Calculated properties

compound	space group	system	measured	functional	remark	result
C$_2$ScTlZn	P$\bar{4}$m2	-	-	GGA-PBE	-	volume 17.4 Å³/atom
CoMnNi	I4mm	-	-	GGA-PBEsol	not the ground state	density 8.796 g/cm³; mean distance to the nearest neighbour 2.384 Å; lattice constant a 2.808 Å; lattice constant c 8.264 Å; mean distance from the Mn site to its 14 nearest neighbours 2.569 Å
ordered Hf$_{0.5}$Zr$_{0.5}$O$_2$	P$\bar{4}$m2	ε$_{biax}$ = -1% in the (001) plane	-	MACE-MPA-0 (machine-learned potential)	-	energy relative to the unstrained cell 3.947 meV/atom; mean in-plane stress, positive in tension -5.558 GPa
2H-tungsten(IV) selenide	-	ε$_{biax}$ = -2.4% in the (0001) plane	-	PET-OMat-S+D3(BJ) (machine-learned potential)	-	energy relative to the unstrained cell 16.73 meV/atom; mean in-plane stress, positive in tension -5.768 GPa
Na5AuO2S	P4/mmm	-2.4% biaxial strain in the (001) plane	-	LDA	-	calculated band gap 1.92 eV
NbO$_8$Ti$_3$	C222	-	-	SevenNet-0 (machine-learned potential)	-	formation energy -2.94 eV/atom
GeHf$_2$O$_8$Si	C2/m	-	-	GGA-PBEsol	-	formation energy -2.85 eV/atom
AlBSb$_2$	R3m	-	-	GGA-PBE	-	volume 24.2 Å³/atom
HgSeSnTe	Pm	ε$_{biax}$ = +0.8% in the (100) plane	-	rVV10	-	longest distance from Te to its first shell of neighbours 3.410 Å; strain normal to the (100) plane -0.822 %
CdMgSe$_4$Sn$_2$	P2/m	-	-	rev-vdW-DF2	-	mean distance from the Se site to its first shell of neighbours 2.861 Å
tetragonal lithium indate	-	-	-	r²SCAN+rVV10	-	volume 10.8 Å³/atom
Al$_6$CoPt$_3$	P3m1	-	-	EAM (force field)	-	volume 15.9 Å³/atom
Ba$_2$NiS$_6$W	Fm$\bar{3}$m	-	-	GGA-PBEsol	-	formation energy -1.04 eV/atom
CoSi$_2$Zr	P4/mmm	-	-	PET-OMat-S (machine-learned potential)	without LO-TO splitting	highest zone-center phonon frequency 373 cm-1
CaTiO3	Pm-3m	-	-	GGA-PBEsol	without LO-TO splitting	highest zone-center phonon frequency 590 cm-1
pilsenite (Bi4Te3)	R-3m	-	volume 34.22 Å³/atom (diffraction)	PET-OMat-S (machine-learned potential)	-	volume 35.7 Å³/atom